DFT results

CoPS (cobalt phosphosulphide) (space group Pmn2$_1$), +2% uniaxial strain parallel to [100] by MS-PBEl -> ΔE vs. the undeformed cell 4.049 meV atom⁻¹, σ$_{uniaxial}$ (tensile > 0) 5.093 GPa
HfN$_6$Nb$_2$Ti$_3$ (space group P312) by r2SCAN-L -> formation energy from the elements -1.40 eV/atom
CuIn$_3$La$_4$ (space group Pmm2), +0.5% uniaxial strain parallel to [010] by HSE06 -> electronic density of states near the Fermi level (within about 0.2 eV) 0.701 states/eV per atom, ΔE vs. the undeformed cell 0.122 meV atom⁻¹, σ$_{uniaxial}$ (tensile > 0) 0.149 GPa
OTe$_2$Zn$_3$ (space group Cmc2$_1$) by r²SCAN -> volume per atom 21.4 Å3/atom
Zn2ScPd2 (space group C2/m) by r²SCAN -> average distance from the Zn site to its 14 nearest neighbors 2.972 angstrom
CGeSi$_2$ (space group Pmn2$_1$), +2.4% uniaxial strain parallel to [010] by r²SCAN -> maximum first-shell Si–neighbour separation r$_{max}$ 1.995 angstrom, ⟨ε$_⊥$⟩ -0.938 %
Pt4AgTiCu4 (space group Pmmm), -3% biaxial strain in the (100) plane by PBEsol -> calculated band gap 0.00 eV
BaIn$_2$O$_4$ (space group P6$_3$22) by r²SCAN -> density 5.303 g cm⁻³, mean distance to the closest neighbouring atom 2.153 angstrom, unit cell dimension a 5.758 angstrom, c lattice constant 9.400 angstrom, average distance between In and its 4 nearest neighbours 2.038 angstrom
BeS$_2$Te$_2$Zn$_3$ (space group Amm2) by PBEsol (remark: doubtful) -> ε(0) 10.4
B$_4$CaNb (space group P6/mmm) by optB88-vdW -> electronic density of states near the Fermi level (within about 0.4 eV) 0.286 states/eV per atom
LuCoPO (space group P4/nmm), -0.75% biaxial strain in the (001) plane by rMS-RPBEl -> electronic density of states near the Fermi level (within about 0.2 eV) 0.232 states/eV per atom, electron spin polarization in an energy window around E$_F$ 37.90 %, highest spin moment of any atom 0.481 μ_B
AuInS2 (space group R-3m), +1% uniaxial strain along [0001] by PBEsol -> volume per atom 23.4 Å3/atom
LiTe$_2$V (space group P6$_3$/mmc), (0001)-plane biaxial strain: +2% by PET-OMAD-S (machine-learned potential) (remark: without LO-TO splitting) -> highest Γ-point phonon frequency 299 cm-1
HfSnV (space group I4/mmm) by r²SCAN -> volume per atom 19.2 Å3/atom
AlAs$_2$B$_3$P$_2$ (space group P3m1), (0001)-plane biaxial strain: -1% by HSE06 -> volume per atom 14.3 Å3/atom
MgZnCd2Te4 (space group Cm), +3% biaxial strain in the (010) plane by r²SCAN -> ΔE vs. the undeformed cell 13.33 meV atom⁻¹, mean in-plane normal stress in the tension-positive convention 2.119 GPa
AlGa$_2$La$_3$Y$_3$Zn$_3$ (space group Imm2) by HISS+SOC -> volume per atom 25.2 Å3/atom
AsGaInSb (space group Pmm2) by PBEsol (remark: metallic, and in good metals electrons carry most of the heat; the lattice part leaves out scattering by electrons, so may be too high) -> lowest q = 0 optical phonon frequency ν$_{opt}$ (minus sign if imaginary) 46.17 cm-1, Tr(κ$_L$)/3 at room temperature 12.40 W/m-K, κ$_l$,avg (300 K, no isotope scattering) 12.48 W/m-K
CdCu$_2$S$_2$Se$_2$Sn (space group C2), (001)-plane biaxial strain: +0.75% by r²SCAN (remark: without LO-TO splitting) -> highest Γ-point phonon frequency 319 cm-1
Al$_4$NiPtRh$_2$ (space group R$\bar{3}$m), +4.5% shear, axes [1$\bar{1}$00] and [0001] by r²SCAN -> mean distance to the closest neighbouring atom 2.526 angstrom, shortest Al–neighbor distance in the first coordination shell 2.493 angstrom, maximum first-shell Al–neighbour separation r$_{max}$ 3.108 angstrom
K4InBr5 (space group I4/m) by SCAN (remark: doubtful: it includes the strain energy of another functional's geometry) -> formation energy from the elements -1.82 eV/atom
O$_8$PbSiSn$_2$ (space group Cmm2), lattice parameters set to Sn$_2$GeSiO$_8$ values by PBEsol -> calculated smallest direct gap 1.423 eV
Ti2Si3C5 (space group I-4m2) by PBEsol -> formation energy from the elements -0.14 eV/atom
Al4SeS3Cl4 (space group P1) by HSE06+D3 -> calculated band gap 4.93 eV
Ac2O3 (space group P-3m1), at 12 GPa by HSE06 -> calculated smallest direct gap 5.262 eV
Al$_5$AsP$_4$ (space group R3m) by LDA -> volume per atom 20.4 Å3/atom
ScCuTe2 (space group R3m) by PBEsol -> unit cell dimension a 4.138 angstrom, c lattice constant 20.65 angstrom, density 5.918 g cm⁻³, mean distance to the closest neighbouring atom 2.606 angstrom
Ti (titanium) (space group P6/mmm), -1.2% uniaxial strain parallel to [1$\bar{1}$00] by r²SCAN (remark: without LO-TO splitting) -> highest Γ-point phonon frequency 236 cm-1
NbPt$_2$Zn (space group P4/mmm) by PBEsol+DMFT -> largest paramagnetic-state d-shell local moment at long times 0.272 μ_B, maximum equal-time d-shell moment 1.774 μ_B, quasiparticle mass enhancement 1.141
Ba2ZrSnO6 (space group I4/m) by HSE06 -> calculated band gap 5.93 eV; vs expt.: BaZr0.5Sn0.5O3 (alloy, Pm-3m): band gap 4.2 eV (UV-vis diffuse reflectance at room temperature)
BaGa$_3$Mg (space group I$\bar{4}$m2) by HISS -> calculated band gap 0.00 eV
Cr$_3$Ir$_2$PtZr$_6$ (space group Cmmm) by PBEsol -> electronic density of states near the Fermi level (within about 0.4 eV) 0.804 states/eV per atom, electron spin polarization in an energy window around E$_F$ -31.72 %, highest spin moment of any atom 0.966 μ_B